Computed values

1T-S2Zr
functional: r²SCAN
formation energy: -1.79 eV/atom
lab value: formation enthalpy -135.3 kcal/mol (298 K)

rocksalt SeSr (Fm-3m)
functional: AFQMC on cohesion (with the RPA's size correction)
cohesive energy by AFQMC: 4.515 eV per atom
share of the cohesive energy that comes from correlation: 27 %
lab value: cohesive energy 776 kJ/mol (heats of formation)

monoclinic Na3YCl6 (P21/c)
functional: HSE
calculated least direct gap: 6.66 eV
calculated band gap with spin-orbit coupling: 6.63 eV

CaCrF5 (11-2) surface (C2/c)
functional: r²SCAN+U
ionization energy: 6.74 eV

Fe2Co13 (P-1)
functional: r²SCAN
largest atomic moment: 2.91 μB
magnetisation: 2.08 T
size of the spin polarisation at Fermi level: 61 %
lead of parallel spins over the best other order: 81 meV per magnetic atom

F6MgSn (R-3)
functional: r²SCAN+rVV10
net magnetic moment: 0.00 μB/atom

Fe2Si2Sr (I4/mmm)
functional: r²SCAN
shear modulus: 58 GPa
Young's modulus: 138 GPa

Ruddlesden-Popper Ba3S7Zr2 (I4/mmm)
functional: r²SCAN+rVV10
bulk modulus: 67 GPa

Bi2AsS (R-3m)
functional: r²SCAN+rVV10
density: 8.45 g/cm³
energy above competing phases: 130 meV/atom
cohesive energy: 2.89 eV/atom
states at Fermi level: 0.46 per eV per atom

Cs4I5In (130) surface (I4)
functional: r²SCAN+rVV10
surface energy: 0.13 J/m2

ZnMn2Ti3(PO4)6 (R3)
functional: HSE
net magnetic moment: 0.28 μB/atom

magnetoplumbite-type Fe12O19Sr
functional: r²SCAN+U
volume: 10.9 Å³/atom
lab value: volume 10.39 Å³/atom (diffraction)

CuGa3P2Se2 (P-4m2)
functional: r²SCAN
bulk modulus: 78 GPa

CV3Zr (Pnma)
functional: r²SCAN
formation energy: -0.32 eV/atom

Nb4GaC2 (P63/mmc), (20-21) surface
functional: r²SCAN
work function: 3.80 eV

HfMoNb2 (Immm)
functional: r²SCAN
formation energy: -0.06 eV/atom